formula & symmetry & case & theory & remark & result & experiment \\
\hline
Ce$_2$Ru$_3$Pt$_3$B$_4$ & No. 191 & +1.5% [0001] uniaxial strain & DFT (PBEsol) & - & E$_{strained}$ − E$_{unstrained}$ 1.505 meV atom⁻¹; uniaxial stress σ (positive in tension) 1.109 GPa & - \\
BaSnSO$_6$ & No. 216 & - & DFT (PBE) & without LO-TO splitting & maximum zone-center phonon frequency (no LO-TO splitting) 677 cm^-1 & - \\
Zn$_2$InAlO$_5$ & No. 194 & (0001) in-plane biaxial strain of +1% & DFT (r2SCAN) & - & lattice parameter a 3.282 Å; unit-cell edge length c 22.16 Å; density ρ 5.666 g/cm^3; nearest-neighbor distance averaged over all atoms 1.948 Å; smallest first-neighbour distance of aluminum 1.869 Å; longest Al–X distance (X = first-shell neighbor) 1.895 Å & unstrained Zn2InAlO5 ((1,2)-type, P63/mmc): a = 3.295, c = 22.56 Å \\
MgGeN$_2$ & No. 156 & (0001) in-plane biaxial strain of +1% & DFT (PBE) & - & lattice parameter a 3.276 Å; unit-cell edge length c 5.384 Å; density ρ 4.145 g/cm^3; nearest-neighbor distance averaged over all atoms 1.901 Å; smallest first-neighbour distance of nitrogen 1.778 Å; longest N–X distance (X = first-shell neighbor) 2.170 Å & unstrained MgGeN2 (Pna21): density = 4.41 g/cm³ (X-ray density, X-ray powder diffraction) \\
beta-Nb$_3$Br$_8$ & - & - & PBE+D3(BJ) & doubtful: the gap is so narrow that the bands may be crossed or inverted & calculated direct gap E$_g$,dir 0.061 eV & optical gap = 0.37 eV (layer-dimerized low-temperature phase, single crystal, FTIR transmission spectroscopy) \\
Mg$_2$GeZnO$_4$ & No. 160 & - & DFT (PBE) & - & electron effective mass m* 0.28 m_0 & - \\
MgAl & No. 166 & - & DFT (PBEsol) & - & mean atomic volume 19 Å3/atom & - \\
SrAl$_2$Si$_2$ & No. 164 & at a pressure of 1 GPa & AM05 & - & DOS within ~0.2 eV of E$_F$ 0.148 states/eV per atom & - \\
SrTiPt2Ga2 & Imm2 & at 2 GPa & DFT (PBE) & - & mean atomic volume 20 Å3/atom & - \\
TiZr$_2$VN$_4$ & No. 99 & - & DFT (LDA) & - & total magnetic moment per atom 0.1 μB/atom & - \\
CsTlF$_2$ & No. 123 & - & r2SCAN+D3(BJ) & - & mean atomic volume 24 Å3/atom & - \\
GeSiO$_4$ & No. 65 & - & B3LYP & - & calculated direct gap E$_g$,dir 5.396 eV & - \\